With r2SCAN+SOC, we obtain for Hf2CrMn in Fm-3m (uniaxially strained by -3% along [111], zero transverse strain) a net magnetic moment of 0.68 μB/atom.
Calculations on Cd2LaNi in Cmcm (uniaxially strained by +1.5% along [010], zero transverse strain) with SevenNet-l3i5 (machine-learned potential) yield an energy relative to the unstrained cell of 1.318 meV/atom and a uniaxial stress, positive in tension of 1.232 GPa.
With r2SCAN+SOC, we obtain for MgVN2 in P6_3/mmc (in the MgMoN2 lattice) a net magnetic moment of 0.24 μB/atom.
With PBEsol, we obtain for In4GaN4As in I-4m2 a density of states within about 0.2 eV of the Fermi level of 0.157 states/eV per atom.
Calculations on Li3AsS3Te in R3m with LDA yield a hole mass (harmonic mean over directions) of 1.553 m_e.
Calculations on Ca2PdAu3Cd2 in P3m1 with LAK (remark: doubtful: it includes the strain energy of another functional's geometry) yield a formation energy of -0.58 eV/atom.
Calculations on Cu2MgSiSSe3 in Cm with LMBJ yield a mean electron effective mass of 0.26 m_e.
With SCAN, we obtain for hexagonal ε-niobium nitride (under 6 GPa) a volume of 10.6 Å³/atom. As measured, NbN (Fm-3m) at ambient pressure has a volume of 10.57 Å³/atom (diffraction).
With r2SCAN+rVV10, we obtain for Mo3WTe8 in Imm2 (-1.6% uniaxial strain along [100]) a volume of 25.6 Å³/atom.
Calculations on SrNiPdGe in P-6m2 with PBEsol yield a formation energy of -0.53 eV/atom.
With r2SCAN, we obtain for Ag2O in R-3m (+3.6% biaxial strain in the (0001) plane) a lattice constant a of 3.259 Å, a lattice constant c of 28.72 Å, a density of 8.737 g/cm³, a mean distance to the nearest neighbour of 2.317 Å, a shortest distance from O to its first shell of neighbours of 2.296 Å and a longest distance from O to its first shell of neighbours of 2.360 Å. As measured, unstrained Ag2O (cubic, Pn-3m) has a density of 7.143 g/cm³ (289.8 K).
Calculations on AgCuBr6 in R-3 with SevenNet-l3i5 (machine-learned potential) (remark: doubtful: it relaxed to a cell whose proportions differ from the given one's by over 8%) yield a lowest optical phonon at the zone centre (negative if imaginary) of 22.63 cm⁻¹.